RbKGeSeS<sub>2</sub> (C2/m) was studied in r2SCAN+rVV10, where its electron density of states mass equals 1.0 m_e, its effective density of conduction states at 300 K equals 2.6e+19 per cm³, its distance to the next conduction band equals 0.80 eV, its hole mass equals 2.0 m_e, its hole density of states mass equals 2.1 m_e and its effective density of valence states at 300 K equals 7.7e+19 per cm³.
DyCd<sub>2</sub> (P6/mmm) was studied in r2SCAN meta-GGA, where its unscreened plasma energy of free electrons equals 5.40 eV, its least unscreened plasma energy over polarisations equals 4.72 eV, its lowest plasmon equals 7.44 eV, its plasmonic quality −ε1/ε2 at 633 nm equals 0.63, its sunlight absorbed by an opaque piece equals 42 % and its daylight through a 10 nm film equals 44 %.
CrRe<sub>2</sub>O<sub>8</sub> (C2/m) was studied in HSE06 hybrid DFT, where its calculated least direct gap equals 1.18 eV and its calculated band gap with spin-orbit coupling equals 1.06 eV.
Within HSE06 hybrid DFT, orthorhombic CaSnN2 (Pna21, #33) is found to have a calculated least direct gap of 2.47 eV, a calculated band gap with spin-orbit coupling of 2.48 eV and a calculated least direct gap with spin-orbit coupling of 2.48 eV. In the lab, CaSnN2 (R-3m) shows a band gap of 2.3 eV (UV-vis diffuse reflectance).
Sr<sub>2</sub>CaRhO<sub>6</sub> (Fm-3m) was studied in r2SCAN meta-GGA, where its quadrupole coupling size (Ca) equals 0.0087 MHz, its highest NQR line (Ca) equals 0.0019 MHz, its field gradient Vzz (Rh) equals -0.052 ×10²¹ V/m², its field gradient's asymmetry (Rh) equals 0.00, its field gradient Vzz (O) equals 5.91 ×10²¹ V/m² and its field gradient's asymmetry (O) equals 0.04.
Within r2SCAN meta-GGA, V<sub>3</sub>Mo<sub>3</sub>Al<sub>2</sub> (R32) is found to have a mean Bader charge (V) of 0.58 e, a mean Bader charge (Mo) of -0.96 e and a mean Bader charge (Al) of 0.57 e.
Within r2SCAN meta-GGA, PuHSe (P-6m2) is found to have a colour CIELAB (L*) of 56, a colour CIELAB (a*) of -1, a colour CIELAB (b*) of -6 and a colour CIELAB (C*) of 6.
Within r2SCAN meta-GGA, Ca<sub>2</sub>BiIrO<sub>8</sub> (Cmmm) is found to have an energy above hull of 89 meV/atom, a cohesive energy of 4.61 eV/atom, a density of 6.06 g/cm³ and a formation energy with spin-orbit coupling of -1.558 eV/atom.